We ran PBEsol+DMFT on Sm$_{3}$CoSn (Pm$\bar{3}$m) and found that its largest screened d-shell local moment in the paramagnetic phase is 0.067 Bohr magnetons, its maximum instantaneous local moment of a d shell is 1.352 Bohr magnetons and its quasi-particle mass in units of the bare band mass is 1.032. We ran DFT-PBEsol on NiCr (Pmma) and found that its crystallographic density D$_{x}$ is 8.628 g/cm³, its average nearest-neighbor distance ⟨d$_{NN}$⟩ is 2.417 Å, its lattice constant a is 3.990 Å, its cell parameter along the b axis is 2.417 Å, its c is 4.417 Å and its mean bond length between the Cr site and its 7 nearest neighbours is 2.448 Å. When Li6Au2IBr3 (C2) is calculated with DFT (r2SCAN), the E$_{form}$ is -1.19 eV atom⁻¹. We ran hybrid DFT (HSE06) on 4H-SiC and found that its lattice constant a is 3.073 Å, its c is 10.06 Å, its crystallographic density D$_{x}$ is 3.239 g/cm³, its average nearest-neighbor distance ⟨d$_{NN}$⟩ is 1.881 Å, its shortest bond length from C to its first coordination sphere is 1.880 Å and its largest C–ligand distance in the first coordination shell is 1.891 Å. As measured, it has a = 3.081, c = 10.085 Å (4H) and a density of 3.21 g/cm³ (4H). When NaAu$_{3}$ZrSe$_{4}$ (P$\bar{4}$3m) is calculated with WC, the E$_{form}$ is -0.51 eV atom⁻¹. When Te$_{2}$As$_{2}$Se (R$\bar{3}$m) is calculated with r²SCAN+D3(BJ) (remark: doubtful), the harmonic average of the effective mass of holes over crystal directions is 0.247 m0. When W$_{3}$Nb (Pmm2) is calculated with GAM (remark: doubtful), the DOS within ~0.2 eV of E$_{F}$ is 0.718 states/eV per atom. When Ag3TaS3Se (R3m) is calculated with DFT (r2SCAN), the m$_{e}$* is 0.52 m0. When HgF2 (Pnma) is calculated with PET-OMAD-S+D3(BJ) (machine-learned potential), the cell volume per atom is 12.6 A^3/atom. Measurements on HgF2 (Fm-3m) find a volume of 14.17 Å³/atom (diffraction). We ran rev-vdW-DF2 on Zr$_{4}$MgSn (I422) (remark: doubtful: it includes the strain energy of another functional's geometry) and found that its E$_{form}$ is -0.14 eV atom⁻¹. We ran DFT (r2SCAN) on AuSiP$_{2}$ (P$\bar{4}$m2) and found that its in-plane ρλ product is 17.61 10⁻¹⁶ Ω m² and its ρλ figure of merit for c-axis transport is 31.07 10⁻¹⁶ Ω m². When PbSnSe$_{2}$ (P4/mmm) (+1.6% biaxial strain in the (001) plane) is calculated with PET-OMAD-S (machine-learned potential), the cell volume per atom is 28.2 A^3/atom. When BaZn (P4/mmm) is calculated with MS2, the E$_{form}$ is -0.08 eV atom⁻¹. We ran HISS on BaIr$_{2}$Co (R3m) and found that its magnetic moment is 0.82 Bohr magnetons per atom. When cubic In2MnCdF6 (Fm-3m) is calculated with OFR2 (remark: not the ground state), the m$_{e}$* is 0.46 m0. When CaTiPd$_{2}$ (P4/mmm) is calculated with MACE-MPA-0 (machine-learned potential), the min. optical phonon freq. at Γ (imag. as negative) is 81.03 cm⁻¹. When TaMnCoAl (F$\bar{4}$3m) is calculated with PET-OMat-S+D3(BJ) (machine-learned potential), the min. optical phonon freq. at Γ (imag. as negative) is 210.1 cm⁻¹, the average lattice thermal conductivity at 300 K is 29.17 W/m·K and the mean κ$_{lat}$ of the monoisotopic crystal at T = 300 K is 29.17 W/m·K. We ran hybrid DFT (HSE06) on ordered Hg$_{0.2}$Cd$_{0.8}$S$_{0.2}$Se$_{0.8}$ (R3m) and found that its crystallographic density D$_{x}$ is 5.845 g/cm³, its average nearest-neighbor distance ⟨d$_{NN}$⟩ is 2.627 Å, its lattice constant a is 4.313 Å, its c is 52.82 Å and its mean bond length between the Cd site and its 4 nearest neighbours is 2.637 Å. When ordered PdAl$_{0.5}$Ga$_{0.5}$Te$_{4}$ (P$\bar{1}$) is calculated with hybrid DFT (HSE06), the calculated VBM–CBM gap is 0.00 eV. We ran evGW0@PBEsol on SrCaZrPbO6 (R3) (+0.8% uniaxial strain along [1-100]) and found that its calculated minimum direct band gap is 3.913 eV. We ran DFT-PBEsol on delta-NbNi$_{3}$ (+1% uniaxial strain along [010]) and found that its cell volume per atom is 12.0 A^3/atom. In experiments on unstrained NbNi3 (Pmmn), the volume is 12.32 Å³/atom (diffraction). We ran SCAN+rVV10 on RuGa2 (Fddd) (+1.5% biaxial strain in the (001) plane) and found that its strain energy per atom is 6.663 meV atom⁻¹ and its mean in-plane stress (negative in compression) is 4.449 GPa. When Na$_{2}$TeO$_{3}$ (P321) is calculated with hybrid DFT (HSE06), the calculated minimum direct band gap is 4.625 eV. We ran DFT-PBEsol on ordered CuIn$_{0.75}$Ga$_{0.25}$O$_{2}$ (P$\bar{3}$m1) and found that its Voigt–Reuss–Hill shear modulus is 39.00 GPa, its E$_{VRH}$ is 107.0 GPa, its single-crystal elastic constant C11 is 177.5 GPa, its single-crystal elastic constant C12 is 83.94 GPa and its single-crystal elastic constant C13 is 111.1 GPa.